Computed values

When orthorhombic TaAlO4 (Pbcn, #60) (uniaxially strained by -2% along [010]) is calculated with PET-OMat-S (machine-learned potential), the cell volume per atom is 10.2 Å^3/atom. In experiments on unstrained TaAlO4 (Pbcn), the volume is 10.06 Å³/atom (diffraction). We ran MACE-MPA-0 (machine-learned potential) on orthorhombic Pb4SSe2Te (Pmm2, #25) and found that its cell volume per atom is 31.2 Å^3/atom. When monoclinic NiPdPt2Ge4 (Pm, #6) (external pressure of 1.5 GPa) is calculated with PET-OMat-S (machine-learned potential), the cell volume per atom is 15.9 Å^3/atom. When tetragonal MoO2 is calculated with MACE-MPA-0 (machine-learned potential), the cell volume per atom is 12.2 Å^3/atom. As measured, MoO2 (P42/mnm) has a volume of 11.02 Å³/atom (diffraction).